| compound | space group | method | result | expt. |
|---|---|---|---|---|
| rock-salt ScN | Fm-3m | MS2 | cell volume per atom 11.3 Å³/atom | volume 11.46 Å³/atom (diffraction) |
| orthopyroxene-type MnGeO3 | - | rVV10 | lattice parameter a 5.534 Å; unit-cell parameter b 19.512 Å; cell length c 9.321 Å | a = 5.477, b = 19.267, c = 9.248 Å (diffraction, on the paper's own axes) |